Computed values

Formula, Symmetry, System, Functional, Remark, Result, lab value
Zr-Ta-Al compound Zr4TaAl3, "I4/mcm, No. 140", (411) face, r2SCAN meta-GGA, "on (411), with the saddle 0.53 eV below the gas", energy barrier for dissociating gaseous H2 on the surface (r²SCAN) 0 eV, -
BSe (boron monoselenide), "R-3m, No. 166", -, r2SCAN+D4, -, bulk modulus B 49 GPa, -
Sc5Zr4N10 (scandium zirconium nitride), "C2/m, No. 12", (010) face, r2SCAN meta-GGA, -, H2 adsorption energy ΔE_ads in the molecular state from r2SCAN -0.13 eV, -
VFeSi (vanadium iron silicide), "P-62m, No. 189", -, r2SCAN meta-GGA, -, elastic shear modulus 100 GPa; Young's modulus of elasticity 253 GPa, -
Ti-Fe-Ni compound TiFeNi6, "P4/mmm, No. 123", -, r2SCAN meta-GGA, -, total magnetic moment per atom 0.7 μB/atom, -
Ba3AlO (barium aluminum oxide), "Pm-3m, No. 221", -, r2SCAN meta-GGA, -, ρ_calc 4.61 g/cm^3; cohesive energy Ec 3.71 eV/atom; electronic density of states at the Fermi level N(EF) 0.69 per eV per atom, -
V3AsTe3, "P63/m, No. 176", treated as non-magnetic, r2SCAN meta-GGA, -, formation enthalpy -0.4 eV/atom, -
Zr2Ti3Si4 (zirconium titanium silicide), "P21/c, No. 14", (101) face, r2SCAN meta-GGA, -, specific surface energy 2.3 J m-2, -
ZnIn2SnO6 (zinc indium tin oxide), "R3, No. 146", -, HSE06 hybrid DFT, -, calculated energy band gap 3.0 eV, -
La3CuGeSe7, P63, -, HSEsol, -, atomic volume 25 Å3/atom, volume 25.46 Å³/atom (diffraction)
PbS (lead monosulfide), "Pnma, No. 62", start: r²SCAN, G0W0 from r2SCAN, -, minimum direct gap from r²SCAN-based G₀W₀ 1.85 eV; lowest direct bandgap relative to the fundamental bandgap (one-shot GW from r2SCAN) 0.05 eV, "PbS (rocksalt, Fm-3m): smallest direct gap 0.41 eV (300 K, direct)"
RbLiS (rubidium lithium sulfide), "P4/nmm, No. 129", -, r2SCAN meta-GGA, -, formation enthalpy -1.4 eV/atom, -
In(SH)S, Pmn21, -, HSE06 hybrid DFT, -, calculated lowest direct bandgap 1.95 eV; calculated band-gap energy (incl. SOC) 1.95 eV, -
Ru7B3 (ruthenium boride), "P63mc, No. 186", (10-10) face, r2SCAN meta-GGA, -, specific surface energy 2.7 J m-2, -
Ca2AsI, R-3m, "(0001) surface, another cut", r2SCAN meta-GGA, may be polar, specific surface energy 0.8 J m-2, -
PbGe3Se4, "Pm, No. 6", -, r2SCAN+rVV10, -, atomic volume 25 Å3/atom, -
zinc blende gallium monophosphide, -, -, "r2SCAN, from the elastic constants", -, polycrystalline longitudinal sound velocity 6.32 km s⁻¹; transverse elastic wave velocity vt of the polycrystalline material 3.75 km s⁻¹; θD from the elastic constants Cij 450 K, "longitudinal speed of sound 6.33 km/s, transverse speed of sound 3.75 km/s, Debye temperature 456 K (zincblende)"
Sc-Ni-Cu compound Sc11Ni4Cu9, "Cmmm, No. 65", -, r2SCAN+rVV10, -, atomic volume 16 Å3/atom, -
RbTiWO5F (001) surface, "Ima2, No. 46", -, r2SCAN meta-GGA, may be polar, specific surface energy 0.8 J m-2, -
CaVO2 (calcium vanadium oxide), "R-3m, No. 166", "(10-14) face, on: anion, u: V 4", r2SCAN+U with 4 eV on V, -, ΔE_H* (anion site) 1.42 eV, -
Cu6MnWSe8 (copper manganese tungsten selenide), "F-43m, No. 216", -, r2SCAN+rVV10, -, elastic shear modulus 23 GPa; Young's modulus of elasticity 58 GPa, -
α-strontium metasilicate, "C2/c, No. 15", -, evGW0 from r2SCAN, -, evGW0 direct band gap 8.25 eV, -
NaAlW2O8 (sodium aluminum double tungstate), "P2/c, No. 13", -, r2SCAN+U, -, total magnetic moment per atom 0.0 μB/atom, -
HgCd4S5, R3m, (11-20) surface, band alignment in G0W0 (on r2SCAN's bands), -, ionization energy (G0W0) 6.91 eV; depth of the G0W0 conduction band minimum below the vacuum level at the most stable surface 5.29 eV, -
BaW2O6(TeO3), "Pnma, No. 62", -, r2SCAN meta-GGA, -, ρ_calc 6.65 g/cm^3; energy relative to competing phases -8 meV per atom; cohesive energy Ec 5.81 eV/atom, -
MgPSe2S, "C2/m, No. 12", -, HSE06 hybrid DFT, -, calculated energy band gap 3.1 eV, -
Ce2InO2, I4/mmm, (102) surface, r2SCAN meta-GGA, perhaps lowered by a distortion, specific surface energy 0.7 J m-2, -
FeB-type YNi, Pnma, -, r2SCAN meta-GGA, -, mean energy for a set of vacant lattice sites 1.67 eV, -
Ca2Sb2O7, Fd-3m, -, r2SCAN meta-GGA, -, elastic shear modulus 105 GPa; Young's modulus of elasticity 259 GPa, -
Zr2RhCu, P21/m, -, r2SCAN+rVV10, -, mean energy for a set of vacant lattice sites 1.93 eV, -
BaAg2Te2, Pnma, -, "the study of doping limits (r2SCAN, against HSE06's band edges)", -, "n-type doping limit (E_CBM − EF) 0.78 eV; lowest Fermi level attainable by p-type doping, referenced to the VBM -0.34 eV", -
La2Sc2Si2O, I4/mmm, -, r2SCAN meta-GGA, -, total magnetic moment per atom 0.2 μB/atom, -